First-principles data

In the lab, AgMg (Pm-3m) shows a formation enthalpy of -37.6 kJ/mol (B2).
Task: estimate the LDA result for B2 AgMg.
Answer: formation energy -0.3 eV per atom

Q: What does MS2 give for MnNaF3 in Pnma, #62?
A: The elastic constant C33 is 95.6 GPa, the elastic constant C44 is 19.5 GPa and the elastic constant C66 is 26.0 GPa.

Q: What does optB86b-vdW give for AsSeI in P21/c (remark: it relaxed far from the starting structure)?
A: The formation energy is -0.2 eV per atom.

When AlTi2C (P63/mmc) is measured, the longitudinal speed of sound is 8.53 km/s (by ultrasonic pulse echo, on a polycrystal), the transverse speed of sound is 5400 m/s (211 MAX phase) and the Debye temperature is 732 K (211 MAX phase, from elastic constants).
Task: estimate the rev-vdW-DF2 result for 211 MAX phase AlTi2C.
Answer: longitudinal speed of sound 8.55 km/s, transverse speed of sound 5.35 km/s and Debye temperature 731 K